Calculated properties

| Formula | Symmetry | System | Theory | Remark | Result | experimental value |
|---|---|---|---|---|---|---|
| Mn<sub>4</sub>AuZn<sub>3</sub> | P4/mmm, No. 123 | uniaxial ε_[100] = +1%, ε<sub>⊥</sub> = 0 | PBEsol | - | density of states within about 0.2 eV of the Fermi energy 0.614 states/eV per atom; spin polarisation in the vicinity of the Fermi level -34.88 %; maximum site-projected spin moment 3.801 μB | - |
| Hf<sub>4</sub>WSi<sub>5</sub> | R-3m, No. 166 | - | PBEsol | doubtful | density of states within about 0.2 eV of the Fermi energy 0.296 states/eV per atom | - |
| BaMg2P2 | P-3m1 | +2.25% biaxial strain in the (0001) plane, other dimensions held | WC | - | hole effective mass m<sub>h</sub>* harmonically averaged over directions 0.318 m_0; strain-induced change in total energy 9.384 meV atom⁻¹; average in-plane stress (tensile positive) 2.692 GPa | - |
| Y<sub>2</sub>GeSiO<sub>7</sub> | Cm, No. 8 | - | SevenNet-0 (machine-learned potential) | - | VRH shear modulus G 49.44 GPa; Hill-averaged Young's modulus 131.5 GPa; Poisson's ratio (Voigt–Reuss–Hill average) 0.330; isotropic aggregate V<sub>P</sub> 6.806 km/s; isotropic aggregate V<sub>S</sub> 3.426 km/s; θ<sub>D</sub>^el 474.6 K | - |
| GeSiN<sub>2</sub>O | Cm, No. 8 | - | PET-MAD-S 1.6 (machine-learned potential) | - | volume 12.9 Å^3/atom | - |
| TiSn<sub>2</sub>S<sub>6</sub> | P-3m1, No. 164 | - | HSE06 | - | computed smallest direct gap 1.396 eV | - |
| ordered Na<sub>0.5</sub>Li<sub>0.5</sub>ScHf<sub>2</sub>O<sub>6</sub> | Pm, No. 6 | - | WC | doubtful: it includes the strain energy of another functional's geometry | ΔH<sub>f</sub> -3.32 eV per atom | - |
| Zn<sub>3</sub>O<sub>2</sub>S | Imm2, No. 44 | at a pressure of 6 GPa | PBE | - | unit-cell parameter a 3.424 Å; length of lattice vector b 10.28 Å; cell parameter along the c axis 4.708 Å; ρ 5.215 g/cc; average distance from each atom to its closest neighbor 2.027 Å; distance from zinc to the closest atom in its first coordination shell 1.977 Å | - |
| K<sub>4</sub>AgAuSbP | Cm, No. 8 | - | PBEsol | - | hole effective mass m<sub>h</sub>* harmonically averaged over directions 1.394 m_0 | - |
| CrAl<sub>5</sub> | P6<sub>3</sub>22, No. 182 | - | SCAN | - | computed band gap E<sub>g</sub> 0.00 eV | - |
| TaMoS<sub>3</sub>Se | P3m1, No. 156 | ε<sub>biax</sub> = -1% in the (0001) plane | PBE+D3(BJ) | - | volume 18.3 Å^3/atom | - |
| CrGaS<sub>2</sub>Cl<sub>2</sub> | Pmm2, No. 25 | - | LDA | - | magnetic moment 0.50 Bohr magnetons per atom | - |
| ThRu<sub>2</sub> | Fd-3m, No. 227 | ε<sub>biax</sub> = +1% in the (001) plane | AM05 | doubtful: the average over energy may be far from the value at the Fermi level itself, and can even change the other way | density of states within about 0.2 eV of the Fermi energy 1.220 states/eV per atom | - |
| Pd<sub>3</sub>Cu | Cmmm, No. 65 | - | r2SCAN | doubtful | mean Fermi speed 3.545 10⁵ m/s | - |
| B<sub>13</sub>N<sub>2</sub> | R-3m, No. 166 | at a pressure of 8 GPa | r2SCAN | - | volume 6.9 Å^3/atom | B13N2 (R-3m) at ambient pressure: volume = 7.00 Å³/atom (297 K, diffraction) |
| theta-TaN | P-6m2, No. 187 | - | PBEsol | - | ΔH<sub>f</sub> -1.36 eV per atom | TaN (phase not stated): formation enthalpy = -250.8 kJ/mol (298.15 K) |
| Ge<sub>2</sub>SiN<sub>4</sub> | P2<sub>1</sub>/m, No. 11 | - | HSE06@PBE | - | computed band gap E<sub>g</sub> 4.42 eV | - |
| RuNi<sub>3</sub>Ge<sub>3</sub>Si | Pm, No. 6 | ε<sub>biax</sub> = +1.2% in the (001) plane | PBEsol | - | computed band gap E<sub>g</sub> 0.00 eV | - |
| PbGeS2 | Pmc21 | - | LDA | - | computed smallest direct gap 1.145 eV | - |
| NiPt<sub>3</sub>Si<sub>4</sub> | Pm, No. 6 | ε<sub>biax</sub> = +1% in the (100) plane | PBE | - | unit-cell parameter a 5.455 Å; length of lattice vector b 3.605 Å; cell parameter along the c axis 6.007 Å; ρ 10.63 g/cc; average distance from each atom to its closest neighbor 2.398 Å; distance from nickel to the closest atom in its first coordination shell 2.377 Å | - |
| spinel Co<sub>3</sub>O<sub>4</sub> | - | - | PET-OMat-S (machine-learned potential) | - | volume 9.6 Å^3/atom | volume = 9.37 Å³/atom (diffraction) |
| CsCl-type CoSi | - | - | MACE-MPA-0 (machine-learned potential) | - | isotropic aggregate V<sub>P</sub> 7.092 km/s; isotropic aggregate V<sub>S</sub> 3.043 km/s; θ<sub>D</sub>^el 468.9 K | CoSi (P213): Debye temperature = 510 K (calorimetric) |
| Zr<sub>2</sub>Cd | I4/mmm, No. 139 | constrained to the Zr<sub>2</sub>Ag lattice | PBEsol | - | density of states within about 0.2 eV of the Fermi energy 1.142 states/eV per atom; mean Fermi speed 3.168 10⁵ m/s; free-carrier plasma energy averaged over all directions 4.340 eV; ħω_p,ab 4.418 eV; unscreened plasma frequency along c 4.182 eV; direction-averaged ρλ 10.51 10⁻¹⁶ Ω m² | - |
| MoOS | F-43m, No. 216 | strained +3.6% in shear between [001] and [110] | PBE | without LO-TO splitting | maximum zone-center phonon frequency (no LO-TO splitting) 389 1/cm | - |
| TaNb5C2N4 | C2/m | +1.6% biaxial strain in the (010) plane | WC | - | density of states within about 0.4 eV of the Fermi energy 0.377 states/eV per atom | - |
| GaAl3N4 | P3m1 | - | PET-MAD-S 1.6+D3(BJ) (machine-learned potential) | - | volume 10.6 Å^3/atom | - |
| Li4AgCl5 | R-3m | -1% uniaxial strain along [11-20] | PBE | doubtful | hole effective mass m<sub>h</sub>* harmonically averaged over directions 2.852 m_0 | - |
| HfTaSi2 | P4/mmm | - | PBEsol | - | density of states within about 0.2 eV of the Fermi energy 0.526 states/eV per atom; mean Fermi speed 4.854 10⁵ m/s; VRH shear modulus G 59.66 GPa; Hill-averaged Young's modulus 157.8 GPa; elastic constant C<sub>11</sub> 225.6 GPa; elastic constant C<sub>12</sub> 176.2 GPa | - |
| HfZrNb2O8 | Amm2 | - | r2SCAN | - | density of states within about 0.4 eV of the Fermi energy 0.566 states/eV per atom | - |
| ordered SnS<sub>1.25</sub>Se<sub>0.75</sub> | P3m1, No. 156 | - | PBE+D3(BJ) | - | unit-cell parameter a 3.725 Å; cell parameter along the c axis 23.60 Å; ρ 5.106 g/cc; average distance from each atom to its closest neighbor 2.631 Å; distance from tin to the closest atom in its first coordination shell 2.595 Å; first-shell Sn bond distance (max.) 2.698 Å | - |
| 2H-WTe<sub>2</sub> | - | -4.5% (0001) biaxial strain, out-of-plane dimension fixed | PBE0 | - | computed band gap E<sub>g</sub> 1.63 eV | WTe2 (1T'): band gap = 0.06 eV (monolayer, film, epitaxial, approximate, spin-orbit gap, STS and ARPES) |
| GeSiO4 | P21/c | - | revTPSS | doubtful: it includes the strain energy of another functional's geometry | E − E(Pmn21 ordering) -8.112 meV atom⁻¹ | - |